Calculated properties

With LDA, we obtain for Al3 Au2 Co2 In3 (No. 6) (+1.2% (001) biaxial strain) a ΔE vs. the undeformed cell of 2.513 meV/atom and an average in-plane stress (tensile positive) of 2.066 GPa.
Calculations on Hf1 Se8 Ti1 Zr2 (No. 115) with PBE (remark: doubtful: the gap is so narrow that the bands may be crossed or inverted) yield a calculated minimum vertical band gap of 0.120 eV.
Calculations on Pd1 Pt1 Si2 (No. 11) (-3% biaxial strain parallel to (010), zero out-of-plane strain) with PET-OMat-S (machine-learned potential) yield a lowest q = 0 optical phonon frequency ν_opt (minus sign if imaginary) of 57.53 cm⁻¹.
With PBEsol, we obtain for β-cobalt (antiferromagnetic order between adjacent (001) planes) a N(E) within ~0.4 eV of EF of 2.172 states/eV per atom and a maximum local spin moment of 0.000 μB. When Co (cubic close-packed (fcc), nanocrystalline, Fm-3m) is measured, the ordered moment is 1.8 μB (film, 21.6 nm, for Co, 300 K, SQUID magnetometry).
With PBEsol, we obtain for Ca3 Cd1 S3 Se3 Zn2 (No. 157) an E_f of -1.23 eV atom⁻¹.
With PBE, we obtain for vacancy-ordered double perovskite Cs2SnCl6 (Fm-3m) a static dielectric constant κ of 6.5.
With PET-OMat-S (machine-learned potential), we obtain for C2 Ti1 V1 (No. 187) a mean atomic volume of 11.4 Å^3/atom.
Calculations on PtZnSn8 (C222) with PBE yield a crystal density of 7.864 g cm⁻³, an average nearest-neighbor distance ⟨dNN⟩ of 2.842 Å, a cell parameter a of 6.547 Å, a length of lattice vector b of 11.91 Å, a unit cell dimension c of 6.554 Å and an avg. NN distance at the Pt site (8 neighbors) of 2.837 Å.
Calculations on Al1 V2 Zn1 (No. 123) with PBEsol yield a crystal density of 5.987 g cm⁻³, an average nearest-neighbor distance ⟨dNN⟩ of 2.585 Å, a cell parameter a of 2.585 Å, a unit cell dimension c of 8.064 Å and an avg. NN distance at the V site (12 neighbors) of 2.676 Å.
With PBE, we obtain for Ir1 Sb1 Te1 (No. 29) an effective mass of electrons of 0.52 m_e.
Calculations on B4 Fe3 La1 O12 (No. 155) (+1.5% (0001) biaxial strain) with PBEsol (remark: not the ground state) yield a magnetic moment of 0.75 μB/atom.
Calculations on HfTiN2 (P4/mmm) with PBEsol (remark: doubtful: it includes the strain energy of another functional's geometry) yield an E_f of -1.91 eV atom⁻¹.